First-principles data

With DFT (r2SCAN), we obtain for niobium incorporated on the titanium sublattice in TiSi₅C₆ (R3) (substituted fraction x = 1/4) a lattice parameter a of 5.454 angstrom, a c-axis lattice parameter of 15.10 angstrom, an average distance from the impurity site to the 4 nearest atoms of 2.073 angstrom and a change in average atomic volume of 0.316 %. Calculations on sodium incorporated on the strontium sublattice in double perovskite strontium aluminum tantalate (substituted fraction x = 1/8) with DFT (r2SCAN) yield a lattice parameter a of 7.773 angstrom, an average distance from the impurity site to the 12 nearest atoms of 2.774 angstrom and a change in average atomic volume of -0.521 %. With DFT (r2SCAN), we obtain for thortveitite (Sc2Si2O7) (C2/m) a lattice parameter a of 6.523 angstrom, a b-axis lattice constant of 8.519 angstrom, a c-axis lattice parameter of 4.694 angstrom and a β (conventional cell) of 102.7 deg. In the lab, Sc2Si2O7 (C2/m) shows a = 6.503, b = 8.498, c = 4.682 Å (structure refinement, on the paper's own axes). With DFT (r2SCAN), we obtain for Pb substituting for In (site 1 of 2) in YScInN3 (C2) (1 in 6) a lattice parameter a of 5.768 angstrom, a b-axis lattice constant of 10.03 angstrom, a c-axis lattice parameter of 5.756 angstrom, an average distance from the impurity site to the 6 nearest atoms of 2.482 angstrom and a change in average atomic volume of 1.504 %. With DFT (r2SCAN), we obtain for fluorine incorporated on the nitrogen sublattice (site 2 of 2) in ZnHf₄N₃ (P6₃/mmc) (substituted fraction x = 1/18) a lattice parameter a of 3.217 angstrom, a c-axis lattice parameter of 24.33 angstrom, an average distance from the impurity site to the 6 nearest atoms of 2.438 angstrom and a change in average atomic volume of 0.779 %. Calculations on bismuth incorporated on the tellurium sublattice (site 1 of 3) in α-arsenic telluride (16.7% Bi-doped) with rVV10 yield a lattice parameter a of 14.08 angstrom, a b-axis lattice constant of 4.205 angstrom, a c-axis lattice parameter of 10.25 angstrom, an average distance from the impurity site to the 3 nearest atoms of 2.970 angstrom and a change in average atomic volume of -0.863 %. With DFT-PBEsol, we obtain for Ni₂DyP₂ (I4/mmm) a lattice parameter a of 3.798 angstrom and a c-axis lattice parameter of 9.399 angstrom. With hybrid DFT (HSE06), we obtain for WYN₃ (Cmcm) a lattice parameter a of 3.423 angstrom, a b-axis lattice constant of 13.15 angstrom, a c-axis lattice parameter of 6.018 angstrom, a ρ of 7.718 g cm⁻³, a mean nearest-neighbour (NN) spacing of 1.947 angstrom and a minimum interatomic distance of 1.810 angstrom. With DFT-PBEsol, we obtain for Ag substituting for Mn in MnCo2Sn (Fm-3m) (12.5% Ag) a lattice parameter a of 5.921 angstrom, an average distance from the impurity site to the 8 nearest atoms of 2.621 angstrom and a change in average atomic volume of 1.054 %. With DFT (r2SCAN), we obtain for phosphorus incorporated on the tellurium sublattice in La₂TeH₄ (R-3m) (14.3% P-doped) a lattice parameter a of 4.103 angstrom, an average distance from the impurity site to the 14 nearest atoms of 3.291 angstrom and a change in average atomic volume of -1.231 %. With DFT (r2SCAN), we obtain for Pt3In7 (Im-3m) a lattice parameter a of 9.504 angstrom. When Pt3In7 (Im-3m) is measured, a = 9.42 Å (D8f). With DFT-PBEsol, we obtain for Ni₅Pt₂Fe₂ (C2/m) a lattice parameter a of 13.11 angstrom, a b-axis lattice constant of 2.598 angstrom, a c-axis lattice parameter of 6.819 angstrom, a ρ of 12.41 g cm⁻³, a mean nearest-neighbour (NN) spacing of 2.459 angstrom and a β (conventional cell) of 113.6 deg.